crystal	symmetry	system	method	calculated E_gap [eV]	experimental value
InGa2Al2As5	Cm	+2% uniaxial strain along [010]	HSE06@PBE	1.11	-
Pb6SSe2Te3	C2/m	-	GGA-PBEsol	0.41	-
η2-CuAl	-	ε_[100] = +1.6%, uniaxial	LDA	0.00	unstrained CuAl (C2/m): band gap = 0 eV (metallic, no gap)
monoclinic GeSi₂N₄	Cc	+1.6% axial strain along [100] at fixed cross-section	HSE06@PBE	4.57	-
CdSeMoO₆	-	2D sheet	rSCAN	3.74	-
trigonal ordered AlSe₀.₇₅S₀.₂₅	P3m1	-	HSE06@PBE	1.89	-
rhombohedral Ni₉Mo₂Ti	R3m	ε_[0001] = -0.5%, uniaxial	LDA	0.00	-
Ba2BiVO6	Pm	-	GGA-PBE	0.00	-
monoclinic Ge₂SiN₄	Cc	-3% biaxial strain parallel to (010)	PBE0@PBE	4.89	-
hexagonal RbF	P6₃/mmc	-	GW (G0W0 from PBE)	8.23	RbF (NaCl structure, Fm-3m): band gap = 10.3 eV
hexagonal GaNi₆Si₂	P6̄2m	-	LDA	0.00	-
monoclinic TaGaBa₄O₈	C2/m	-	HSE06@PBE	4.94	-
monoclinic ordered Ge₁.₅Si₁.₅N₄	Pm	-1.6% biaxial strain parallel to (001)	HSE06@PBE	5.07	-
monoclinic Hf₈C₃N₃	C2/m	+2% biaxial strain parallel to (001)	GGA-PBEsol	0.00	-
Rb4ZrPtBr12	P-3m1	-	GGA-PBE	1.43	-
Janus SnSSe	-	-	HSE03	1.27	SnSSe (alloy, P-3m1): band gap = 1.59 eV (nanostructure, diffuse reflectance)
Ag2Cu2PF	P4mm	at 10 GPa	PBE+rVV10L	0.00	-
tetragonal ZnCaK₂F₆	P4/mmm	-	HSE06@PBE	7.16	-
zinc-blende GaN	-	+2.4% (001) biaxial strain, out-of-plane dimension fixed	HSE06@PBE	2.57	unstrained GaN (cubic, F-43m): band gap = 3.3 eV
Ni2BiBr	R-3m	at 2 GPa	GGA-PBE	0.00	-
hexagonal Cs₂Se	P6₃/mmc	0.5 GPa	PW91	1.91	-
double perovskite Cs2CuBiCl6	Fm-3m	at 2 GPa	GGA-PBEsol	0.85	-
rhombohedral ordered Ga₁.₅Al₀.₅O₃	R3	+1.6% biaxial strain parallel to (0001)	GGA-PBEsol	3.04	Ga1.5Al0.5O3 (alloy, monoclinic beta, C2/m): band gap = 5.15 eV (film, XPS energy loss onset)
HfNbCN	P3m1	on the lattice of TaNbCN	GGA-PBE	0.00	-
Sn2CSi	R3m	-	GGA-PBE	0.00	-
FeNbO2Se2	P2/m	spins ferromagnetic	GGA-PBEsol	0.00	-
hexagonal BN	-	-0.75% biaxial strain parallel to (0001)	GW (G0W0 from PBE)	4.96	unstrained BN (h-BN, P63/mmc): band gap = 6.1 eV
orthorhombic Al₂Ni₃Pt₃	Pmmm	-	LDA	0.00	-
orthorhombic SnRb₂O₂	P2₁2₁2₁	-1.5% biaxial strain parallel to (001)	r²SCAN	2.62	-
tetragonal C₅SnN₈	I4̄	-	HSE06@PBE	2.10	-
cubic Cu₂O	Pn3̄m	sheared by +2.25% between the [001] and [110] axes	GLLB-SC	0.97	unstrained Cu2O (Pn-3m): band gap = 2.1 eV (direct)
KNbO3	Pm-3m	-2% biaxial strain in the (001) plane	HSE06@PBE	3.46	-